{"compound": "MgTa2O6", "space_group": "P4_2/mnm", "system": "oxygen-site silicon (site 1 of 2), 1/24 substitution", "method": "HSE06", "theoretical maximum gap around the Fermi energy [eV]": 2.465, "theoretical HOMO-LUMO energy gap ΔEHL [eV]": 1.511, "measured": "MgTa2O6 (P42/mnm): optical gap = 4.28 eV (at an unstated temperature, from the absorption edge in transmission, on a single crystal)"}
{"compound": "Y4Au3Zn", "space_group": "P4/mmm", "method": "r²SCAN+SOC", "remark": "doubtful: it includes the strain energy of another functional's geometry", "formation energy from the elements [eV per atom]": -0.83}
{"compound": "LaHCl2", "space_group": "R3m", "system": "sheet, 3 layers", "method": "rVV10", "energy of cleavage [J m-2]": 0.26}
{"compound": "InI2", "system": "(001) film, with a thickness of about 11 Å", "method": "LDA", "theoretical minimum direct band gap [eV]": 1.678}
{"compound": "orthorhombic BeSiN2", "space_group": "Pna21", "system": "Sn substituting for Si, 1 in 8", "method": "LDA", "remark": "doubtful: it includes the strain energy of another functional's geometry", "substitution energy [eV]": 4.48}
{"compound": "orthorhombic MnAl6", "system": "manganese-site arsenic, 1/4 substitution", "method": "optPBE-vdW", "substitution energy [eV]": 2.54}
{"compound": "(110)-oriented MgY2Au surface", "space_group": "P4/mmm", "system": "7.8 Å thick layer", "method": "PBEsol", "electronic density of states near the Fermi level (within about 0.2 eV) [states/eV per atom]": 1.086}
{"compound": "hexagonal diamond Si", "space_group": "P63/mmc", "system": "(10-11) surface, 13.2 Å film, hydrogen-capped", "method": "LDA", "remark": "doubtful: it includes the strain energy of another functional's geometry", "excess energy per unit surface area vs. the bulk and free H2 molecules [J m-2]": 0.221}